Simulation summary

RhPdO2 (R-3m), -3% uniaxial strain along [11-20]
functional: AM05
remark: without LO-TO splitting
maximum zone-center phonon frequency (no LO-TO splitting): 672 cm⁻¹
experiment: unstrained RhPdO2 (delafossite, R-3m): highest zone-centre phonon 664 cm⁻¹ (A1g, highest of Raman-active modes only, Raman scattering)

hexagonal ScSb (P63/mmc, hexagonal)
functional: r²SCAN
ρ: 4.410 g/cc
nearest-neighbor distance averaged over all atoms: 2.887 Å
lattice constant a: 5.001 Å
cell parameter along the c axis: 5.796 Å
mean distance d_avg of the 4 nearest atoms from the Sc site: 2.890 Å

orthorhombic V2Al (Cmcm, orthorhombic)
functional: PET-OMat-S (machine-learned potential)
isotropic shear modulus μ (Hill approximation): 46.25 GPa
modulus of elasticity (Hill average): 125.8 GPa
isotropic Poisson ratio (VRH): 0.360
longitudinal wave velocity of the polycrystalline aggregate: 6.446 km s⁻¹
polycrystalline transverse sound velocity: 3.018 km s⁻¹
θD from the mean sound velocity: 419.2 K

rhombohedral Mo3TeS8 (R-3m, rhombohedral)
functional: HSE06
remark: doubtful: it includes the strain energy of another functional's geometry
ΔEf: -0.3 eV atom⁻¹

tetragonal LiGaS2 (I-42d, tetragonal)
functional: MVS
theoretical Eg: 4.2 eV
experiment: LiGaS2 (orthorhombic Pna21): band gap 4.15 eV (single crystal, optical absorption)

tetragonal YSi2TaS8 (I-4m2, tetragonal)
functional: PBEsol
C13: 59.82 GPa
C33: 221.1 GPa
C44: 40.62 GPa
isotropic Poisson ratio (VRH): 0.313
longitudinal wave velocity of the polycrystalline aggregate: 5.932 km s⁻¹
polycrystalline transverse sound velocity: 3.095 km s⁻¹

hexagonal ZrRuZn (P-62m, hexagonal)
functional: PBEsol
electronic DOS in a window of about ±0.2 eV centered on the Fermi energy: 0.684 states/eV per atom
isotropic shear modulus μ (Hill approximation): 49.87 GPa
modulus of elasticity (Hill average): 135.7 GPa
C11: 240.6 GPa
C12: 152.1 GPa
C13: 125.8 GPa

tetragonal MgFeGa (I4mm, tetragonal)
functional: r²SCAN
remark: not the ground state; doubtful
average volume per atom: 16 Å³/atom

cubic TiPdNiSn (F-43m, cubic)
functional: PBEsol
remark: without LO-TO splitting
maximum zone-center phonon frequency (no LO-TO splitting): 194 cm⁻¹

Mn3Co (Pm-3m)
functional: r2SCAN+rVV10
remark: doubtful
average volume per atom: 10 Å³/atom

orthorhombic InAl2Bi3 (Imm2, orthorhombic)
functional: r²SCAN
average volume per atom: 34 Å³/atom

orthorhombic Au3SF2 (Immm, orthorhombic)
functional: vdW-DF2
ΔEf: -0.5 eV atom⁻¹

monoclinic Mg4InGaAs2N8 (Pm, monoclinic)
functional: r²SCAN
lowest ω_opt(Γ) (< 0 if imaginary): 113.1 cm⁻¹
orientationally averaged electronic relative permittivity εr,∞: 4.847
orientationally averaged refractive index in the long-wavelength limit: 2.201

trigonal MgTlBiCl6 (P312, trigonal)
functional: PET-OMat-S (machine-learned potential)
remark: without LO-TO splitting
maximum zone-center phonon frequency (no LO-TO splitting): 260 cm⁻¹

monoclinic BaSrBi2S5 (Cm, monoclinic)
functional: PET-OMAD-S (machine-learned potential)
incompressibility: 51 GPa

hexagonal FrYS2 (P63/mmc, hexagonal)
functional: r²SCAN
remark: without LO-TO splitting
maximum zone-center phonon frequency (no LO-TO splitting): 306 cm⁻¹

tetragonal Y2Ta2GeSi (P4mm, tetragonal)
functional: PET-OMat-S (machine-learned potential)
C11: 126.6 GPa
C12: 128.1 GPa
C13: 58.68 GPa
C33: 166.4 GPa
C44: 57.28 GPa

orthorhombic Hf2ZrPt3Ni3Zn3 (Imm2, orthorhombic)
functional: LDA
remark: doubtful: it includes the strain energy of another functional's geometry
ΔEf: -0.6 eV atom⁻¹

hexagonal Ti6PtAs2 (P-62m, hexagonal)
functional: PBEsol
average volume per atom: 16 Å³/atom

monoclinic TlCdInI2Br4 (C2, monoclinic)
functional: PBEsol
remark: without LO-TO splitting
maximum zone-center phonon frequency (no LO-TO splitting): 170 cm⁻¹

tetragonal BaPbF4 (P4/mmm, tetragonal)
functional: PBEsol+D3
CBM effective mass: 0.52 m₀

cubic RuZnGaAl (F-43m, cubic)
functional: HSE03
electronic DOS in a window of about ±0.2 eV centered on the Fermi energy: 0.422 states/eV per atom
avg. Fermi velocity vF: 6.949 10⁵ m/s

monoclinic Ba2HfZrP4 (P2/m, monoclinic)
functional: PBEsol
incompressibility: 77 GPa

tetragonal ordered Cs1.5Rb0.5Te (P-4m2, tetragonal), at 0.5 GPa
functional: r²SCAN
εs: 6